Calculated properties

MS0 gives Ca4H6BrCl (C2/m) (+1.5% uniaxial strain along [010]) a directional harmonic mean hole mass ⟨1/m<sub>h</sub>*⟩⁻¹ of 0.311 m₀. HSE06 gives CsScMnI6 (P312) a largest single-site spin moment (m<sub>max</sub>) of 4.516 μ_B. LDA gives TaBi<sub>2</sub> (Pnma, orthorhombic) an electronic DOS in a window of about ±0.4 eV centered on the Fermi energy of 0.733 states/eV per atom. MACE-MPA-0 (machine-learned potential) predicts that Mn<sub>2</sub>Fe<sub>3</sub>GaS<sub>8</sub> (R-3m, rhombohedral) has an elastic constant C<sub>44</sub> of 32.50 GPa, a Poisson's ratio from the Hill-averaged bulk and shear moduli of 0.260, a longitudinal wave speed c<sub>L</sub> in a polycrystal of 4.858 km s⁻¹, a shear sound speed (polycrystalline) of 2.767 km s⁻¹ and a Debye temperature Θ<sub>D</sub> from the average sound velocity of 356.9 K. r2SCAN predicts that Cd<sub>4</sub>SnSiO<sub>8</sub> (P2/m, monoclinic) (at 1.5 GPa) has an a of 5.542 Å, a b of 3.066 Å, a unit cell dimension c of 9.722 Å, a theoretical density of 7.284 g/cc, an average nearest-neighbor distance ⟨d<sub>NN</sub>⟩ of 2.031 Å and a minimum first-shell distance around Sn of 2.058 Å. sX-LDA gives MgCd<sub>3</sub>Zn<sub>2</sub>Se<sub>6</sub> (Cm, monoclinic) a calculated band gap E<sub>g</sub> of 1.70 eV. PBEsol gives MnRh<sub>5</sub>Cu<sub>2</sub> (I4/mmm, tetragonal) a formation enthalpy of -0.01 eV per atom. PET-MAD-S 1.6 (machine-learned potential) predicts that ordered Sn<sub>0.6</sub>Si<sub>0.4</sub> (R-3m, rhombohedral) has a volume per atom of 28.8 Å³/atom. r2SCAN gives MnNi<sub>6</sub>Cu (P4/mmm, tetragonal) a theoretical density of 8.929 g/cc, an average nearest-neighbor distance ⟨d<sub>NN</sub>⟩ of 2.481 Å, an a of 3.517 Å, a unit cell dimension c of 7.075 Å and an average Mn-site bond length (12 nearest neighbors) of 2.502 Å. PBEsol gives SrIn<sub>2</sub>SnO<sub>6</sub> (R-3, rhombohedral) ((0001) biaxial strain, ε = -0.5%) (remark: doubtful) a directional harmonic mean hole mass ⟨1/m<sub>h</sub>*⟩⁻¹ of 2.112 m₀. LDA predicts that Ba<sub>2</sub>IrCuAl<sub>4</sub> (Amm2, orthorhombic) has an electronic DOS in a window of about ±0.2 eV centered on the Fermi energy of 0.559 states/eV per atom. PBEsol predicts that Ga<sub>3</sub>Al<sub>3</sub>N<sub>5</sub>P (Pmm2, orthorhombic) has an electronic DOS in a window of about ±0.4 eV centered on the Fermi energy of 0.052 states/eV per atom. r2SCAN gives TiCoGe (P-62m) (at 2.5 GPa) an a of 6.144 Å, a unit cell dimension c of 3.675 Å, a theoretical density of 7.439 g/cc, an average nearest-neighbor distance ⟨d<sub>NN</sub>⟩ of 2.443 Å, a minimum first-shell distance around Co of 2.369 Å and a maximum distance from Co to its first-shell neighbors of 2.939 Å. In experiments on TiCoGe (Fe2P type, P-62m) at ambient pressure, a = 6.222, c = 3.728 Å. r2SCAN predicts that Zr<sub>6</sub>N<sub>6</sub>TeS<sub>2</sub> (P-31m, trigonal) has a formation enthalpy of -1.83 eV per atom. LDA gives CaMn<sub>2</sub>P<sub>2</sub> (I4/mmm, tetragonal) ((001) biaxial strain, ε = +1%) an electronic DOS in a window of about ±0.2 eV centered on the Fermi energy of 0.794 states/eV per atom, a DOS spin polarization near E<sub>F</sub> of -24.94 % and a largest single-site spin moment (m<sub>max</sub>) of 0.804 μ_B. When unstrained CaMn2P2 (P-3m1) is measured, the ordered moment is 4.2 μB (single crystal, for Mn, 6 K, single-crystal neutron diffraction). PBEsol gives HgBi<sub>2</sub>O<sub>4</sub> (C2/m, monoclinic) a directional harmonic mean hole mass ⟨1/m<sub>h</sub>*⟩⁻¹ of 1.322 m₀. LDA predicts that Mo<sub>3</sub>AgO<sub>8</sub> (C2/m, monoclinic) (remark: doubtful: it includes the strain energy of another functional's geometry) has a formation enthalpy of -1.91 eV per atom. SevenNet-0 (machine-learned potential) predicts that Mg<sub>2</sub>CrTaN<sub>4</sub> (P2/m, monoclinic) has a K<sub>0</sub> of 192 GPa. LDA+SOC predicts that WMoRuCu (Pmm2, orthorhombic) has an electronic DOS in a window of about ±0.2 eV centered on the Fermi energy of 0.764 states/eV per atom and an average electron speed at the Fermi level of 3.790 10⁵ m/s. r2SCAN predicts that Ti<sub>3</sub>V<sub>2</sub>Co<sub>3</sub> (Immm, orthorhombic) has an electronic DOS in a window of about ±0.2 eV centered on the Fermi energy of 0.603 states/eV per atom, a DOS spin polarization near E<sub>F</sub> of 44.73 % and a largest single-site spin moment (m<sub>max</sub>) of 1.345 μ_B. r2SCAN gives InCu2SnBi (C2/m) an average first-shell bond length around the Cu site of 2.751 Å. PBEsol gives GeC (R3m, rhombohedral) a volume per atom of 11.9 Å³/atom. HSE06 gives titanite-type CaGe<sub>2</sub>O<sub>5</sub> (C2/c, monoclinic) a calculated band gap E<sub>g</sub> of 4.63 eV. PBEsol predicts that Ti<sub>3</sub>Ag<sub>3</sub>Au (Cmmm, orthorhombic) ((010) biaxial strain, ε = -2.4%) has a magnetic moment per atom of 0.09 μB/atom. r2SCAN predicts that CrTi<sub>2</sub>ZrN<sub>4</sub> (R3m, rhombohedral) has a magnetic moment per atom of 0.27 μB/atom. HSE06 predicts that ordered InSb<sub>0.2</sub>As<sub>0.8</sub> (I4/mmm, tetragonal) has an electronic DOS in a window of about ±0.2 eV centered on the Fermi energy of 0.453 states/eV per atom. optB86b-vdW predicts that Pd<sub>5</sub>Ag<sub>2</sub>Se (I4mm, tetragonal) has a formation enthalpy of -0.06 eV per atom. PBEsol+U predicts that InMnVF<sub>6</sub> (P-31c, trigonal) (remark: doubtful: it includes the strain energy of another functional's geometry) has an energy relative to the ordered P312 structure of -0.497 meV/atom. HSEsol+SOC predicts that Fr<sub>2</sub>ZnCdAs<sub>2</sub> (P-6m2, hexagonal) ((0001) biaxial strain, ε = +1%) (remark: doubtful: so small a gap may close between the k-points) has a calculated band gap E<sub>g</sub> of 0.04 eV. MACE-MPA-0+D3(BJ) (machine-learned potential) predicts that Cl (Pbca, orthorhombic) (at 8 GPa) has a volume per atom of 20.2 Å³/atom. Experimentally, Cl (Cmce) at ambient pressure has a volume of 28.86 Å³/atom (113 K, diffraction). WC predicts that NaCuBrI (P3m1) (on the lattice of AgCuBrI) has a calculated band gap E<sub>g</sub> of 1.90 eV. rev-vdW-DF2 gives rhombohedral S (-2.25% (11-20) biaxial strain, out-of-plane dimension fixed) a calculated minimum direct band gap of 1.872 eV.